Calculations on Cr2Rh2CoNi (space group Pm, #6) with vdW-DF2 yield an atomic volume of 12.9 Å³ per atom. Measurements on InP (P63mc) find a band gap of 1.42 eV (nanostructure, 300 K, photoluminescence). With RS-DDH, we obtain for wurtzite InP a theoretical electronic band gap of 1.22 eV. With HSE06, we obtain for BaNiCu2 (space group R-3m) a bulk modulus K of 54 GPa. With PET-OMat-S (machine-learned potential), we obtain for Zr3GaC (space group Pm-3m, #221) a shear modulus (VRH average) of 65.22 GPa, a Hill Young's modulus EH of 168.8 GPa, a c11 of 235.6 GPa, a c12 of 87.09 GPa, a c44 of 59.83 GPa and a VRH Poisson's ratio of 0.294. With PBEsol, we obtain for Sc5MnPd4 (space group P4/mmm, #123) a formation energy per atom of -0.70 eV/atom. With rev-vdW-DF2, we obtain for PdSeBr (space group C2/m, #12) a me* of 0.45 m₀. With r2SCAN+rVV10, we obtain for Sc4Se4TeS (space group C2/m) a harmonic mean of the directional hole effective masses of 0.346 m₀. Calculations on Hg4BeSe2Te3 (space group R3m, #160) with GAM yield a formation energy per atom of 0.08 eV/atom. With HSE06+D3(BJ), we obtain for ZrSe3 (space group Cmcm, #63) ((010) in-plane biaxial strain of -3%, no out-of-plane cell relaxation) (remark: doubtful) a theoretical minimum vertical band gap of 0.898 eV. Calculations on Sc5CN4 (space group I4/m, #87) with PET-OMAD-S (machine-learned potential) yield a c44 of 129.7 GPa, a VRH Poisson's ratio of 0.215, a speed of sound (longitudinal, polycrystalline) of 9.317 km s⁻¹, a transverse wave speed cT in a polycrystalline solid of 5.614 km s⁻¹ and a Debye temperature from elastic constants of 822.1 K. With r²SCAN, we obtain for ZnGaF5 (space group Immm, #71) (uniaxial strain ε = -1.5% along [100]) (remark: doubtful: two programs disagree under PBEsol) a strain energy per atom of 2.331 meV per atom. With PBEsol, we obtain for BaSF6 (space group C2, #5) a formation energy per atom of -2.44 eV/atom. Calculations on Au8Sn3 (space group C2/m, #12) with HSE06 yield a theoretical electronic band gap of 0.00 eV. With PBEsol+D3, we obtain for stannite Cu2CdSnTe4 a theoretical electronic band gap of 0.00 eV. With PBEsol, we obtain for ScNiCr2O6 (space group R3) an atomic volume of 9.8 Å³ per atom. Calculations on a free-standing 2D crystal of ScSb3Se4Te2 with HSE06 (remark: doubtful) yield an E_vac − E_CBM of 4.65 eV.